We ran PBE+U on MnRuBa2O6 (C2/m) and found that its unit cell dimension a is 10.01 angstrom, its b lattice parameter is 5.828 angstrom, its c-axis length is 14.29 angstrom and its lattice angle β of the conventional cell is 90.60 °.
We ran PBE on In3GaAs4 (Amm2) and found that its unit cell dimension a is 4.299 angstrom, its b lattice parameter is 8.607 angstrom, its c-axis length is 12.17 angstrom, its mass density is 5.263 g/cm^3, its mean nearest-neighbour (NN) spacing is 2.590 angstrom and its shortest In–neighbor distance in the first coordination shell is 2.639 angstrom.
When IrNi3GeSi3 (Pm) (-0.75% biaxial strain in the (001) plane) is calculated with PBEsol, the unit cell dimension a is 5.187 angstrom, the b lattice parameter is 3.365 angstrom, the c-axis length is 5.850 angstrom, the mass density is 8.542 g/cm^3, the mean nearest-neighbour (NN) spacing is 2.313 angstrom and the shortest Ge–neighbor distance in the first coordination shell is 2.304 angstrom.
When Zr2HfN3 (P-6m2) (biaxial ε_∥ = -0.5%, (0001) plane) is calculated with PBEsol, the unit cell dimension a is 3.132 angstrom, the c-axis length is 16.31 angstrom, the mass density is 9.660 g/cm^3, the mean nearest-neighbour (NN) spacing is 2.258 angstrom, the shortest Hf–neighbor distance in the first coordination shell is 2.252 angstrom and the largest Hf–ligand distance in the first coordination shell is 2.255 angstrom.
In the lab, unstrained Sr2FeO3F (P4/nmm) shows a = 3.854, c = 13.147 Å (diffraction). When Sr2FeO3F (P4/nmm) (+0.5% biaxial strain in the (001) plane) is calculated with PBE, the unit cell dimension a is 3.897 angstrom, the c-axis length is 13.29 angstrom, the mass density is 4.903 g/cm^3, the mean nearest-neighbour (NN) spacing is 2.186 angstrom, the shortest F–neighbor distance in the first coordination shell is 2.491 angstrom and the largest F–ligand distance in the first coordination shell is 3.229 angstrom.
When InAlO3 (Cc) (-1.5% uniaxial strain along [010]) is calculated with PBE, the unit cell dimension a is 9.958 angstrom, the b lattice parameter is 6.043 angstrom, the c-axis length is 5.462 angstrom, the mass density is 4.095 g/cm^3, the mean nearest-neighbour (NN) spacing is 1.838 angstrom and the shortest In–neighbor distance in the first coordination shell is 2.098 angstrom.
When Ga5P2As3 (Imm2) (-2% [010] uniaxial strain) is calculated with PBEsol, the unit cell dimension a is 3.943 angstrom, the b lattice parameter is 19.30 angstrom, the c-axis length is 5.612 angstrom, the mass density is 4.942 g/cm^3, the mean nearest-neighbour (NN) spacing is 2.375 angstrom and the shortest Ga–neighbor distance in the first coordination shell is 2.341 angstrom.
When AgIn2 (R3m) (-1.5% uniaxial strain along [11-20]) is calculated with PBE, the unit cell dimension a is 3.474 angstrom, the c-axis length is 20.84 angstrom, the mass density is 7.831 g/cm^3, the mean nearest-neighbour (NN) spacing is 2.956 angstrom, the shortest In–neighbor distance in the first coordination shell is 2.951 angstrom and the largest In–ligand distance in the first coordination shell is 3.474 angstrom.
We ran PBEsol on ZrNbN2 (P3m1) and found that its unit cell dimension a is 3.307 angstrom, its c-axis length is 5.869 angstrom, its mass density is 6.337 g/cm^3, its mean nearest-neighbour (NN) spacing is 2.034 angstrom, its shortest N–neighbor distance in the first coordination shell is 1.987 angstrom and its largest N–ligand distance in the first coordination shell is 2.128 angstrom.
We ran PBE on HfTiSr2O6 (Amm2) and found that its unit cell dimension a is 8.001 angstrom, its b lattice parameter is 5.765 angstrom, its c-axis length is 5.820 angstrom, its mass density is 6.156 g/cm^3, its mean nearest-neighbour (NN) spacing is 2.087 angstrom and its shortest Sr–neighbor distance in the first coordination shell is 2.667 angstrom.
We ran PBE+U on EuGdBr5 (C2/c) and found that its unit cell dimension a is 5.825 angstrom, its b lattice parameter is 20.11 angstrom, its c-axis length is 7.221 angstrom and its lattice angle β of the conventional cell is 95.00 °.
When MoW3S8 (Imm2) (biaxial ε_∥ = -2%, (010) plane) is calculated with PBE+D3(BJ), the unit cell dimension a is 3.090 angstrom, the b lattice parameter is 24.41 angstrom, the c-axis length is 5.353 angstrom, the mass density is 7.433 g/cm^3, the mean nearest-neighbour (NN) spacing is 2.393 angstrom and the shortest Mo–neighbor distance in the first coordination shell is 2.389 angstrom.
When unstrained NdOF (phase not stated) is measured, the density is 6.69 g/cm³. When unstrained NdOF (rhombohedral, R-3m) is measured, a = 3.953, c = 19.7 Å (hexagonal axes). We ran PBEsol on rhombohedral neodymium oxyfluoride (R-3m) (biaxial ε_∥ = -3%, (0001) plane) and found that its unit cell dimension a is 3.793 angstrom, its c-axis length is 20.09 angstrom, its mass density is 7.134 g/cm^3, its mean nearest-neighbour (NN) spacing is 2.342 angstrom, its shortest O–neighbor distance in the first coordination shell is 2.287 angstrom and its largest O–ligand distance in the first coordination shell is 2.360 angstrom.
We ran LDA on Pt2NiCd (C2/m) (+1% biaxial strain in the (010) plane) and found that its unit cell dimension a is 9.147 angstrom, its b lattice parameter is 2.744 angstrom, its c-axis length is 4.762 angstrom, its mass density is 15.96 g/cm^3, its mean nearest-neighbour (NN) spacing is 2.665 angstrom and its shortest Pt–neighbor distance in the first coordination shell is 2.639 angstrom.
We ran PBE on Ga2BeO4 (P2_1/m) (biaxial ε_∥ = +2.4%, (001) plane) and found that its unit cell dimension a is 8.026 angstrom, its b lattice parameter is 3.114 angstrom, its c-axis length is 7.748 angstrom, its mass density is 4.233 g/cm^3, its mean nearest-neighbour (NN) spacing is 1.759 angstrom and its shortest Ga–neighbor distance in the first coordination shell is 1.831 angstrom.
When SnHf4GeSi2O16 (P-4m2) (biaxial ε_∥ = -0.75%, (001) plane) is calculated with PBE, the unit cell dimension a is 6.656 angstrom, the c-axis length is 6.335 angstrom, the mass density is 7.204 g/cm^3, the mean nearest-neighbour (NN) spacing is 1.804 angstrom, the shortest Si–neighbor distance in the first coordination shell is 1.646 angstrom and the largest Si–ligand distance in the first coordination shell is 1.657 angstrom.
When In2Sc3N5 (I4/mmm) (biaxial ε_∥ = +0.5%, (001) plane) is calculated with PBE, the unit cell dimension a is 3.261 angstrom, the c-axis length is 22.94 angstrom, the mass density is 5.918 g/cm^3, the mean nearest-neighbour (NN) spacing is 2.250 angstrom, the shortest N–neighbor distance in the first coordination shell is 2.194 angstrom and the largest N–ligand distance in the first coordination shell is 2.374 angstrom.
Experiment gives ScAlO3 (perovskite, Pnma) at ambient pressure a density of 4.28 g/cm³. When ScAlO3 (R-3) (at 4.5 GPa) is calculated with PBEsol, the unit cell dimension a is 5.006 angstrom, the c-axis length is 13.58 angstrom, the mass density is 4.055 g/cm^3, the mean nearest-neighbour (NN) spacing is 1.908 angstrom and the mean bond length between the Sc site and its 6 nearest neighbours is 2.105 angstrom.
When unstrained BN (h-BN, P63/mmc) is measured, a = 2.504, c = 6.66 Å (298 K, X-ray structural analysis). When unstrained BN (hexagonal, P63/mmc) is measured, the density is 2.27 g/cm³ (theoretical density). We ran rev-vdW-DF2 on hexagonal boron nitride (-2.4% [11-20] uniaxial strain) and found that its unit cell dimension a is 2.507 angstrom, its c-axis length is 6.574 angstrom, its mass density is 2.338 g/cm^3, its mean nearest-neighbour (NN) spacing is 1.431 angstrom, its shortest B–neighbor distance in the first coordination shell is 1.431 angstrom and its largest B–ligand distance in the first coordination shell is 1.449 angstrom.
Experiment gives CoAs2 (Pnnm) a density of 7.2 g/cm³ (safflorite, orthorhombic, mineral, specific gravity). We ran PBE on cobalt diarsenide (CoAs2) (Pnnm) and found that its unit cell dimension a is 5.119 angstrom, its b lattice parameter is 5.906 angstrom, its c-axis length is 3.120 angstrom, its mass density is 7.349 g/cm^3, its mean nearest-neighbour (NN) spacing is 2.355 angstrom and its shortest Co–neighbor distance in the first coordination shell is 2.355 angstrom.
We ran PBE on ZrAl6SrO12 (C2) and found that its unit cell dimension a is 10.56 angstrom, its b lattice parameter is 8.805 angstrom, its c-axis length is 5.997 angstrom, its mass density is 3.524 g/cm^3, its mean nearest-neighbour (NN) spacing is 1.815 angstrom and its lattice angle β of the conventional cell is 115.9 °.
When SnCuAg2 (P3m1) is calculated with r2SCAN, the unit cell dimension a is 3.086 angstrom, the c-axis length is 26.52 angstrom, the mass density is 9.068 g/cm^3, the mean nearest-neighbour (NN) spacing is 2.740 angstrom, the shortest Sn–neighbor distance in the first coordination shell is 2.735 angstrom and the largest Sn–ligand distance in the first coordination shell is 3.089 angstrom.
We ran PBE on IrCo2Ni (P4/mmm) (at 16 GPa) and found that its unit cell dimension a is 2.556 angstrom, its mass density is 13.66 g/cm^3, its mean nearest-neighbour (NN) spacing is 2.463 angstrom, its shortest Ir–neighbor distance in the first coordination shell is 2.553 angstrom, its largest Ir–ligand distance in the first coordination shell is 2.556 angstrom and its relative change in volume ΔV/V_0 is -6.192 %.
When V7Li6O14 (P-1) is calculated with PBE+U, the unit cell dimension a is 6.633 angstrom, the b lattice parameter is 6.705 angstrom and the c-axis length is 6.736 angstrom.
When PbEuSeTe (R3m) (biaxial ε_∥ = +1.5%, (0001) plane) is calculated with PBEsol, the unit cell dimension a is 4.483 angstrom, the c-axis length is 21.43 angstrom, the mass density is 7.555 g/cm^3, the mean nearest-neighbour (NN) spacing is 3.090 angstrom, the shortest Te–neighbor distance in the first coordination shell is 3.205 angstrom and the largest Te–ligand distance in the first coordination shell is 3.236 angstrom.
We ran PBEsol on InSc2YN4 (P4mm) (biaxial ε_∥ = -1.5%, (001) plane) and found that its unit cell dimension a is 3.216 angstrom, its c-axis length is 9.423 angstrom, its mass density is 5.959 g/cm^3, its mean nearest-neighbour (NN) spacing is 2.211 angstrom, its shortest Y–neighbor distance in the first coordination shell is 2.285 angstrom and its largest Y–ligand distance in the first coordination shell is 2.476 angstrom.
We ran r²SCAN+rVV10 on a two-dimensional (2D) nanosheet of Ge2SeTe (-2% in-plane uniaxial strain perpendicular to the shortest lattice vector) and found that its unit cell dimension a is 4.065 angstrom, its b lattice parameter is 4.264 angstrom, its mean nearest-neighbour (NN) spacing is 2.616 angstrom, its thickness d from the bottommost to the topmost atom is 8.756 angstrom, its shortest Te–neighbor distance in the first coordination shell is 2.760 angstrom and its in-plane transverse strain is 0.778 %.
Measurements on Y2Si2O7 (C2/m) find a = 6.873, b = 8.97, c = 4.718 Å (298 K, on the paper's own axes). Measurements on unstrained Y2Si2O7 (β, C2/m) find a density of 4.02 g/cm³ (theoretical (X-ray) density). We ran PBEsol on beta-yttrium disilicate (C2/m) (biaxial ε_∥ = +1.5%, (100) plane) and found that its unit cell dimension a is 6.785 angstrom, its b lattice parameter is 9.100 angstrom, its c-axis length is 4.811 angstrom, its mass density is 3.963 g/cm^3, its mean nearest-neighbour (NN) spacing is 1.753 angstrom and its shortest O–neighbor distance in the first coordination shell is 1.640 angstrom.
We ran LDA on AlBN2 (P-4m2) (biaxial ε_∥ = -2.4%, (001) plane) and found that its unit cell dimension a is 2.710 angstrom, its c-axis length is 4.165 angstrom, its mass density is 3.572 g/cm^3, its mean nearest-neighbour (NN) spacing is 1.661 angstrom, its shortest Al–neighbor distance in the first coordination shell is 1.821 angstrom and its largest Al–ligand distance in the first coordination shell is 1.821 angstrom.
We ran PBE on Be2NiAgAl2 (Pm) (at 12 GPa) and found that its unit cell dimension a is 4.855 angstrom, its b lattice parameter is 5.116 angstrom, its c-axis length is 6.247 angstrom, its mass density is 5.441 g/cm^3 and its mean nearest-neighbour (NN) spacing is 2.222 angstrom.
Experimentally, unstrained MoN (hexagonal) has a density of 9.2 g/cm³ (298 K). Experimentally, unstrained MoN (hexagonal, N superlattice, P63mc) has a = 5.725, c = 5.608 Å. When delta3-molybdenum mononitride (biaxial ε_∥ = +0.75%, (0001) plane) is calculated with PBE, the unit cell dimension a is 5.790 angstrom, the c-axis length is 5.630 angstrom, the mass density is 8.938 g/cm^3, the mean nearest-neighbour (NN) spacing is 2.149 angstrom, the shortest N–neighbor distance in the first coordination shell is 2.135 angstrom and the largest N–ligand distance in the first coordination shell is 2.231 angstrom.
We ran PBE on Ni4Fe8P5 (I4/m) and found that its unit cell dimension a is 8.511 angstrom and its c-axis length is 5.156 angstrom.